Task: estimate the DFT-PBEsol result for c-boron phosphide (+1% uniaxial strain along [111]) (remark: without LO-TO splitting).
Answer: maximum zone-center phonon frequency (no LO-TO splitting) 809 cm^-1
Experiment gives unstrained BP (zinc blende, F-43m) a highest zone-centre phonon of 794 cm⁻¹ (300 K, Raman scattering).